First-principles data

Calculations on the (010) facet of orthorhombic Zr$_{3}$RuO (Cmcm, no. 63) with DFT (LDA) yield a surface energy γ of 1.68 J m⁻². Calculations on the (10$\bar{1}$) facet of monoclinic Rb$_{2}$HgSnS$_{4}$ (C2, no. 5) with DFT-r2SCAN yield a surface energy γ of 0.29 J m⁻². With DFT-r2SCAN, we obtain for the (20$\bar{1}$) facet of monoclinic HfZr$_{5}$C$_{5}$ (C2/m, no. 12) a surface energy γ of 1.85 J m⁻². With r²SCAN+rVV10, we obtain for trigonal BiCuTe$_{2}$ (P3m1, no. 156) an average volume per atom of 29.1 A^3/atom. In experiments on In0.75Ga0.25As (alloy, F-43m), the band gap is 0.57 eV (13 K, photoluminescence). With QSGW, we obtain for luzonite-type In$_{0.75}$Ga$_{0.25}$As (P$\bar{4}$3m, no. 215) a calculated electronic band gap of 0.72 eV. With DFT-r2SCAN, we obtain for orthorhombic YRu$_{2}$RhB$_{2}$ (Cmmm, no. 65) a volumetric mass density of 8.81 g/cc, a signed distance to the hull of all other phases (positive above) of 4 meV/atom, an atomisation energy per atom of 6.37 eV per atom and a DOS(E$_{F}$) of 0.52 per eV per atom. With r²SCAN+rVV10, we obtain for the (001) surface of Ag2MgSiS4 (I-42m) a VBM depth below vacuum of 5.23 eV. With r²SCAN+rVV10, we obtain for the (101) facet of tetragonal AgMg$_{2}$AlSe$_{4}$ (I$\bar{4}$2m, no. 121) a surface energy γ of 0.64 J m⁻². With DFT-HSE06, we obtain for orthorhombic Sr$_{2}$HfO$_{4}$ (Pbam, no. 55) an average volume per atom of 14.8 A^3/atom. With DFT-HSE06, we obtain for triclinic Ag$_{16}$MnGe$_{7}$O$_{24}$ (P1, no. 1) a calculated electronic band gap of 1.46 eV. With DFT-r2SCAN, we obtain for triclinic HfZr$_{27}$Ti$_{26}$C$_{54}$ (P$\bar{1}$, no. 2) a magnetization M of 0.00 Bohr magnetons per atom. With BEEF-vdW, on RPBE's structures, we obtain for the (11-21) surface of ScRhGe (P-62m) an energy of adsorption E$_{ad}$ of carbon at the BEEF-vdW level of 2.35 eV, an adsorption energy ΔE$_{ads}$ of CH$_{3}$ calculated with the BEEF-vdW functional of 0.15 eV and a difference in adsorption energies (C minus CH$_{3}$) at the BEEF-vdW level of 2.20 eV. Calculations on the (100) facet of monoclinic Pb$_{5}$S$_{2}$Br$_{6}$ (C2/m, no. 12) with r²SCAN+rVV10 yield a surface energy γ of 0.24 J m⁻². Calculations on tetragonal Tl$_{8}$PbSnTe$_{6}$ (I4/m, no. 87) with DFT-HSE06 yield a calculated electronic band gap of 0.31 eV. Calculations on rhombohedral Fe$_{6}$Co (R$\bar{3}$m, no. 166) with DFT-r2SCAN yield a volumetric mass density of 8.10 g/cc, a signed distance to the hull of all other phases (positive above) of 8 meV/atom, an atomisation energy per atom of 4.74 eV per atom and a DOS(E$_{F}$) of 0.60 per eV per atom. Calculations on monoclinic BiRuO$_{4}$ (P2$_{1}$/c, no. 14) with DFT-r2SCAN yield a heat of formation of -1.19 eV per atom. With DFT-r2SCAN, we obtain for the (100) surface of Fe7Ni (Im-3m) (remark: on the Fe3Ni side of (100), with the saddle 0.16 eV below the gas) a r2SCAN H$_{2}$O(g) dissociative chemisorption barrier of 0.00 eV. Calculations on triclinic Fe$_{7}$Ga(PO$_{4}$)$_{8}$ (P1, no. 1) with r²SCAN+U yield a G of 14 GPa and a Young's modulus of 26 GPa. With DFT-HSE06, we obtain for pyrochlore cadmium pyrotantalate a calculated smallest direct gap of 4.11 eV, a volumetric mass density of 8.27 g/cc and a signed distance to the hull of all other phases (positive above) of -24 meV/atom. With QSGW, we obtain for tetragonal In$_{2}$SnTe (I$\bar{4}$2d, no. 122) a calculated electronic band gap of 0.32 eV. Calculations on the (113) surface of Hf3TiN2 (Amm2) with DFT-r2SCAN yield a surface energy γ of 2.44 J m⁻². With DFT-HSE06, we obtain for Ca2HgZnS4 (I-42m) a calculated electronic band gap of 2.53 eV. With band alignment (HSE06, as a correction to r²SCAN+rVV10), we obtain for the (120) facet of orthorhombic ZnGaAsS (Pca2$_{1}$, no. 29) (against: water) a height of the HSE06 conduction band edge above the water reduction level at pH 7 of 0.67 eV, a VBM offset below the O₂/H₂O redox level at pH 7 (HSE06) of 0.59 eV and a limiting driving force for water splitting at pH 7 (HSE06) of 0.59 eV. With the study of doping limits (r²SCAN, against HSE06's band edges), we obtain for monoclinic Ca$_{2}$Ge$_{3}$O$_{8}$ (C2/m, no. 12) an n-type pinning energy below the CBM of 0.25 eV.